tetragonal Co4PdAl5 [P4/mmm] | MACE-MPA-0 (machine-learned potential) | volume: 12.1 Å³/atom
Ca4Ag3AuPb8 [I-42m] | r2SCAN | volume: 26.5 Å³/atom
hexagonal CsMnBr3 [P63/mmc] | r²SCAN+rVV10 (remark: not the ground state) | volume: 31.8 Å³/atom; vs experimental value: volume 32.76 Å³/atom (diffraction)
tetragonal Y5PtAu4 [P4/mmm] | r2SCAN | volume: 22.7 Å³/atom
orthorhombic Cd2HgTe3 [Pmn21] | SevenNet-l3i5 (machine-learned potential) | volume: 36.6 Å³/atom
orthorhombic Y2IrNi [Amm2] | r²SCAN+rVV10 | volume: 20.6 Å³/atom
monoclinic AgGaSTe [Cc] | PBEsol | volume: 25.0 Å³/atom
K3Ag2AuAs2 [C2/m] | PBEsol+D3 | volume: 25.5 Å³/atom
tetragonal ordered MgIn0.75Al0.25 [P4/mmm] | PBEsol | volume: 21.6 Å³/atom
rhombohedral RbAu3Si [R3m] | SevenNet-0 (machine-learned potential) | volume: 24.5 Å³/atom
LaBiIn2O6 [Pmn21] | SevenNet-0 (machine-learned potential) | volume: 14.4 Å³/atom
monoclinic Zn3CdSi4As8 [C2] | r2SCAN | volume: 22.1 Å³/atom
cubic Ba6ScPbO2 [Fm-3m] | N12 | volume: 33.1 Å³/atom
rhombohedral Sc3BiC [R-3m] | r2SCAN | volume: 19.0 Å³/atom
monoclinic HfTiS2Se2 [P2/m] | r²SCAN+D3(BJ) | volume: 22.2 Å³/atom
rhombohedral Mg4HfZr3Cu3AgIn4 [R3m] | PET-OMAD-S (machine-learned potential) | volume: 18.9 Å³/atom
Sn2LaBi3Pb2O12 [R3] | PBEsol | volume: 15.9 Å³/atom
monoclinic Sr4Mg4GaSiSn2 [Pm] | HSE06 | volume: 28.7 Å³/atom
monoclinic MgSbSe2I [C2/m] | PBEsol | volume: 26.9 Å³/atom
monoclinic Mn3Ga2Al2 [C2/m] | r2SCAN | volume: 13.9 Å³/atom
tetragonal HfGeSe [P4/nmm] | r2SCAN | volume: 18.8 Å³/atom; vs experimental value: volume 18.61 Å³/atom (diffraction)
Ruddlesden-Popper Sr2TiO4 [I4/mmm] | r2SCAN | volume: 13.6 Å³/atom; vs experimental value: volume 13.58 Å³/atom (diffraction)
monoclinic Sn3TeSe3 [P21/m] | r2SCAN | volume: 30.3 Å³/atom
monoclinic Li3PSSe3 [Cm] | PBEsol | volume: 21.6 Å³/atom